{"compound": "Ti4Co7Ge6", "space_group": "Im-3m, No. 229", "method": "GGA-PBEsol", "remark": "doubtful", "electronic DOS in a window of about ±0.4 eV centered on the Fermi energy [states/eV per atom]": 0.618}
{"compound": "MgCdZn2O4", "space_group": "Amm2, No. 38", "system": "(010) face, 7.9 Å thick layer", "method": "r²SCAN", "electron affinity [eV]": 5.62}
{"compound": "Mo4S3Se2Te3", "space_group": "Cm", "system": "I substituting for Te (site 1 of 3), 16.7% I", "method": "r²SCAN+D3(BJ)-ATM", "calculated largest energy gap near the Fermi level [eV]": 0.542, "calculated energy separation between the highest filled and lowest empty states [eV]": 0.000}
{"compound": "MgZnSn2O6", "space_group": "R3", "system": "neutral Zn interstitial, 40-atom cell", "method": "HSE", "calculated largest energy gap near the Fermi level [eV]": 2.410, "calculated energy separation between the highest filled and lowest empty states [eV]": 1.239}
{"compound": "HfZr2N3", "space_group": "P-3m1, No. 164", "system": "(10-10) face, 11.1 Å thick layer", "method": "GGA-PBEsol", "WF [eV]": 3.84}
{"compound": "MnTaO4", "space_group": "C2/m, No. 12", "method": "GGA-PBEsol", "net magnetization [μB per atom]": 0.67}
{"compound": "SnGeSi", "space_group": "P3m1, No. 156", "system": "neutral Sn vacancy (V_Sn) (next to 4 Ge), supercell size: 24 atoms", "method": "DFT-LDA", "electronic DOS in a window of about ±0.4 eV centered on the Fermi energy [states/eV per atom]": 0.324}
{"compound": "MoSeTe", "space_group": "P-3m1", "method": "PET-OMat-S+D3(BJ) (machine-learned potential)", "volume per atom [Å³/atom]": 22.0}
{"compound": "niobium disulphide", "space_group": "P42/mnm, No. 136", "system": "(101) face, 8.7 Å thick layer", "method": "GGA-PBEsol", "WF [eV]": 5.32}
{"compound": "indium", "system": "(001) thin film, ~12 Å thick, outermost In replaced by Mg", "method": "GGA-PBE", "avg. NN distance rNN [Å]": 3.100, "vertical height h between the lowest and highest atoms [Å]": 8.524, "minimum distance d_min from a substitution site to any atom in the rest of the slab [Å]": 3.028}
{"compound": "BaCuP", "space_group": "P63/mmc, No. 194", "system": "(11-20) face, 4.1 Å thick layer", "method": "GGA-PBE", "electron affinity [eV]": 1.47}
{"compound": "t-platinum dibismuthide", "system": "neutral Bi vacancy (V_Bi) (site 2 of 3), Pt-rich limit, 27-atom supercell", "method": "MACE-MPA-0 (machine-learned potential)", "defect formation energy [eV]": 0.90}
{"compound": "Ga2TeSe", "system": "Cd dopant on a Ga site (Cd_Ga) (next to 1 Ga and 3 Te) in a sheet, 25% Cd doping", "method": "WC", "remark": "doubtful", "WF [eV]": 5.52}
{"compound": "B3N2P", "space_group": "P3m1", "system": "neutral B vacancy (next to 3 N), 24-atom cell", "method": "GFN1-xTB (tight binding)", "electronic DOS in a window of about ±0.4 eV centered on the Fermi energy [states/eV per atom]": 0.165}
{"compound": "MgZnSiGeO6", "space_group": "R3, No. 146", "method": "PBE+D3", "volume per atom [Å³/atom]": 9.6}
{"compound": "Li6MnCl8", "space_group": "Fm-3m", "method": "GGA-PBE", "remark": "doubtful", "mh* (harmonic average over directions) [m_0]": 2.219}
{"compound": "ScAl5N6", "space_group": "C2/m, No. 12", "system": "(010) face, 13.2 Å thick layer", "method": "r²SCAN", "avg. NN distance rNN [Å]": 1.970, "slab thickness between the outermost nuclei [Å]": 11.73, "minimum distance between any two atoms [Å]": 1.940}
{"compound": "AlInGa2O6", "space_group": "R3", "system": "neutral In-on-Al antisite, 40-atom cell, from the pure elements", "method": "SevenNet-0+D3(BJ) (machine-learned potential)", "defect formation energy [eV]": 4.10}
{"compound": "Bi2Sb4Se9", "system": "nanosheet", "method": "GGA-PBEsol", "ionization potential [eV]": 5.51}
{"compound": "3R-MoSSe", "space_group": "R3m", "method": "HSE06@PBE", "calculated band gap [eV]": 1.11, "experimental value": "MoSSe (P3m1): optical gap 1.78 eV (film, 1 layer, 0 K, photoluminescence of the neutral exciton)"}
{"compound": "SnPb2S3", "space_group": "I4/mmm, No. 139", "system": "(110) face, 8.9 Å thick layer", "method": "GGA-PBE", "γ_surf [J m⁻²]": 0.24}
{"compound": "TiVAl2O6", "space_group": "R-3, No. 148", "system": "Hf dopant on a Ti site (Hf_Ti), site fraction 1/4", "method": "GGA-PBEsol", "lattice constant a [Å]": 4.969, "unit-cell parameter c [Å]": 14.34, "average distance from the impurity site to the 6 nearest atoms [Å]": 2.061, "change in average atomic volume [%]": 1.958}
{"compound": "Ni2TlS2", "space_group": "I4/mmm, No. 139", "system": "(101) face, 3.6 Å thick layer", "method": "GGA-PBEsol", "electronic DOS in a window of about ±0.2 eV centered on the Fermi energy [states/eV per atom]": 0.610}
{"compound": "Pt2SSe2Te", "space_group": "Pm, No. 6", "method": "DFT-LDA", "remark": "doubtful: it includes the strain energy of another functional's geometry", "E_f [eV atom⁻¹]": -0.42}